zinc blende BP in F-43m, no. 216, under 8 GPa / LDA / volume: 10.8 Å³/atom [expt.: BP (F-43m) at ambient pressure: volume 11.77 Å³/atom (diffraction)]
C1 Nb1 in P-6m2, no. 187 / PBE / calculated E_gap: 0.00 eV [expt.: C1 Nb1 (NaCl type, Fm-3m): band gap 0 eV (a metal, no gap)]